Calculated properties

At the r2SCAN meta-GGA level, Ru substituting for Rh (4-fold site) in Sr2Rh3AgSb4 (P-4m2) (16.7% Ru) shows a density of states within about 0.4 eV of the Fermi level of 0.533 states/eV per atom, a spin polarisation near the Fermi level of -2.18 % and a largest spin moment on one atom of 1.023 μB. At the r2SCAN+rVV10 level, zirconium substituting for hafnium (6-fold site) in Hf$_3$Ni$_4$Si$_4$ (Immm, no. 71) (1 in 9) shows a density of states within about 0.4 eV of the Fermi level of 0.342 states/eV per atom. Experimentally, AgInS2 (Pna21) has a volume of 24.22 Å³/atom (diffraction). According to HSE06 hybrid DFT, orthorhombic silver indium sulfide has a volume of 24.9 Å³ per atom. Measurements on BaGe2 (Pnma) find a band gap of 1.0 eV (orthorhombic). According to HSE06 hybrid DFT, barium digermanide (Pnma, no. 62) has a computed widest gap near the Fermi level of 1.109 eV and a computed gap between filled and empty levels of 1.109 eV. At the DFT (PBEsol) level, a (110) film of CoPt2Cu (about 8 Å thick, with Ir for the outermost Co) shows a density of states within about 0.2 eV of the Fermi level of 1.103 states/eV per atom, a spin polarisation near the Fermi level of -29.97 % and a largest spin moment on one atom of 2.038 μB. According to N12, Mg substituting for Ti (site 2 of 2) in Ti2Ir2Co2ZnGa (P-4m2) (1 in 8) has a density of states within about 0.4 eV of the Fermi level of 0.496 states/eV per atom, a spin polarisation near the Fermi level of 18.46 %, a net spin moment of the cell of 1.817 μB and a largest spin moment on one atom of 0.275 μB. At the PET-OMat-S (machine-learned potential) level, V$_6$CrRu (P4/mmm, no. 123) shows a volume of 13.1 Å³ per atom. According to r2SCAN meta-GGA, a (11$\bar{2}$0)-oriented surface of RuNi (P3m1, no. 156) (6.6 Å film) (remark: doubtful: it includes the strain energy of another functional's geometry) has a surface energy of 2.87 J/m².